Simulation summary

DFT-r2SCAN predicts that SrIn2SnO6 (R3) has a formation energy of -2.09 eV per atom.
DFT-r2SCAN predicts that Ca1 Ge2 Zn2 (C2/m) has a volume of 19.1 Å³ per atom. In experiments on Ca1 Ge2 Zn2 (I4/mmm), the volume is 19.23 Å³/atom (diffraction).
DFT-PBEsol gives Cd4 S1 Se2 Te1 (Pc) an electron effective mass of 0.07 electron masses.
PET-MAD-S 1.6 (machine-learned potential) predicts that Al4 Ga1 In1 Sb6 (P3m1) has a bulk modulus of 50 GPa.
DFT-r2SCAN gives RbSbO2 (C2/c) a lattice constant a of 8.001 Å, a lattice constant b of 9.020 Å, a lattice constant c of 5.596 Å, a density of 4.709 g/cm³, a mean distance to the nearest neighbour of 2.184 Å and a β of the conventional cell of 123.3 °.
rev-vdW-DF2 predicts that hafnium disulfide (HfS₂) (R3̄m) (at 1 GPa) has a volume of 22.1 Å³ per atom.
DFT (LDA) predicts that Ir2 Mo1 Zr3 (Cmmm) (on the lattice of Ti3MoIr2) has a density of states within about 0.2 eV of the Fermi level of 0.457 states/eV per atom.
DFT-PBEsol gives Al1 In1 S4 Zn1 (I4̄) (+3% biaxial strain in the (100) plane, other dimensions held) (remark: without LO-TO splitting) a highest zone-center phonon of 421 cm⁻¹.
vdW-DF-C09 predicts that 2H-SnS2 (P-3m1) (+4.5% shear strain between [11-20] and [1-100]) has an energy relative to the unstrained cell of 6.523 meV/atom and a shear stress of 2.087 GPa.
DFT-r2SCAN gives Ge1 Sc2 Te1 (P6₃/mmc) (+1.2% uniaxial strain along [11-20]) a lowest optical phonon at the zone centre (negative if imaginary) of 76.50 cm⁻¹.
DFT (LDA) gives rhombohedral bismuth (R3̄m) (+1.5% uniaxial strain along [1-100]) a density of states within about 0.2 eV of the Fermi level of 0.105 states/eV per atom, an energy relative to the unstrained cell of 1.342 meV/atom and a uniaxial stress, positive in tension of 0.804 GPa.
DFT-PBEsol predicts that Ga2 O3 Sc1 Zr6 (C2/m) has a density of states within about 0.4 eV of the Fermi level of 0.718 states/eV per atom, a shear modulus (Hill average) of 48.72 GPa, a Young's modulus (Hill average) of 129.0 GPa, a Poisson's ratio (Hill average) of 0.324, a longitudinal speed of sound in a polycrystal of 5.305 km/s and a transverse speed of sound in a polycrystal of 2.708 km/s.
DFT-r2SCAN gives Ge3 Rh5 (Cmmm) (remark: without LO-TO splitting) a highest zone-center phonon of 300 cm⁻¹.
r2SCAN-L predicts that As3 Mg1 O6 Rb1 (R3) has an electron effective mass of 1.00 electron masses.
DFT-r2SCAN predicts that Al3 Cu1 Ni1 Pt1 (P3m1) has a resistivity from phonons at 300 K (in the basal plane) of 8.248 μΩ cm, a resistivity from phonons at 300 K (along c) of 12.59 μΩ cm, an electron-phonon coupling constant λ of 0.309 and an electrons' mean free path at 300 K of 16.73 nm.
DFT-r2SCAN gives Br2 F4 Ge1 Rb2 (I4/mmm) a lowest optical phonon at the zone centre (negative if imaginary) of 28.86 cm⁻¹, a mean electronic relative permittivity of 2.264, a long-wavelength refractive index (mean over directions) of 1.505 and a birefringence (extraordinary less ordinary index) of 0.096.
DFT-PBEsol predicts that Al1 F5 Mn1 (Immm) (+2.4% biaxial strain in the (100) plane) has a magnetic moment of 0.71 μB per atom.
vdW-DF2 predicts that Cd3 Mg2 S1 Se4 (R3m) (+1.5% biaxial strain in the (0001) plane) has an energy relative to the unstrained cell of 2.901 meV/atom and a mean in-plane stress, positive in tension of 1.110 GPa.
DFT-PBEsol predicts that Mn3 Si4 (I4/mmm) has a bulk modulus of 232 GPa.
optB86b-vdW predicts that Mo2 Nb1 Ta1 W8 (Cm) (remark: doubtful: it includes the strain energy of another functional's geometry) has a formation energy of -0.06 eV per atom.
DFT-PBEsol predicts that Bi2 Nb1 O8 Ta1 (C2) has a bulk modulus of 149 GPa.
DFT-PBEsol gives SnGe4C (I-4m2) (at 1 GPa) a calculated band gap of 0.00 eV.
DFT-HSE06 gives Ca3 Ga2 O6 (I4/mmm) a calculated smallest direct gap of 4.171 eV.
WC gives Na1 Rb1 Te1 (F4̄3m) a lowest optical phonon at the zone centre (negative if imaginary) of 98.79 cm⁻¹.